{"compound": "NaZn₂InTe₄", "space_group": "I4̄2m", "method": "r2SCAN+rVV10", "volume per atom [A^3/atom]": 32.4}
{"compound": "RaAg2GeS4", "space_group": "I-42m", "method": "r2SCAN+rVV10", "volume per atom [A^3/atom]": 24.0}
{"compound": "Y₂N", "space_group": "R3̄m", "method": "r²SCAN", "volume per atom [A^3/atom]": 21.1}
{"compound": "PtCrSbO6", "space_group": "P21", "method": "r2SCAN+U", "volume per atom [A^3/atom]": 10.8}
{"compound": "Cs₂Zn₃F₈", "space_group": "C2/m", "method": "HSE", "volume per atom [A^3/atom]": 18.0}
{"compound": "Nb3Mo2", "space_group": "P-3m1", "method": "r2SCAN+rVV10", "volume per atom [A^3/atom]": 17.3}
{"compound": "TiTc₂Bi", "space_group": "Fm3̄m", "method": "r²SCAN", "volume per atom [A^3/atom]": 16.5}
{"compound": "CuTa₂Te₄", "space_group": "Pm", "method": "vdW-DF3-opt2", "volume per atom [A^3/atom]": 24.2}
{"compound": "Dy₂Ti₂O₅S₂", "space_group": "I4/mmm", "method": "r2SCAN+rVV10", "volume per atom [A^3/atom]": 14.7}
{"compound": "FeSiB", "space_group": "C2/m", "method": "r²SCAN", "volume per atom [A^3/atom]": 10.0}
{"compound": "CuBeGaSe₃", "space_group": "I4̄2d", "method": "r2SCAN+rVV10", "volume per atom [A^3/atom]": 20.0}
{"compound": "ordered Ga₀.₅Al₀.₅Te", "space_group": "P6̄m2", "method": "r²SCAN", "volume per atom [A^3/atom]": 32.2}
{"compound": "SrCu₃Sn₄O₁₂", "space_group": "Im3̄", "method": "r2SCAN+U+rVV10", "volume per atom [A^3/atom]": 11.3}
{"compound": "Zn₃InAlSe₆", "space_group": "R3", "method": "r2SCAN+rVV10", "volume per atom [A^3/atom]": 24.3}
{"compound": "La₂MgN₂", "space_group": "I4/mmm", "method": "optB86b-vdW", "volume per atom [A^3/atom]": 19.2}
{"compound": "Mo₃Ir", "space_group": "Pm3̄n", "method": "r²SCAN", "volume per atom [A^3/atom]": 15.3}
{"compound": "LaSc₂O₄", "space_group": "Cmcm", "method": "r²SCAN", "volume per atom [A^3/atom]": 12.7}
{"compound": "Li4Ge3SiO10", "space_group": "P1", "method": "r²SCAN", "volume per atom [A^3/atom]": 12.4}
{"compound": "Cd₃BeTe₄", "space_group": "P4̄3m", "method": "r2SCAN+rVV10", "volume per atom [A^3/atom]": 31.2}
{"compound": "Sn₂Te₅", "space_group": "C2/m", "method": "r2SCAN+rVV10", "volume per atom [A^3/atom]": 35.0}
{"compound": "BaAu₃Zn₂", "space_group": "P6/mmm", "method": "r²SCAN", "volume per atom [A^3/atom]": 21.2}
{"compound": "ordered CdTe₀.₂S₀.₈", "space_group": "I4̄", "method": "HSE", "volume per atom [A^3/atom]": 27.2}
{"compound": "LiAl(CN₂)₂", "space_group": "Pbcn", "method": "r²SCAN", "volume per atom [A^3/atom]": 9.9}
{"compound": "SrGe₄O₉", "space_group": "P321", "method": "HSE", "volume per atom [A^3/atom]": 12.8, "experiment": "volume = 12.60 Å³/atom (293 K, diffraction)"}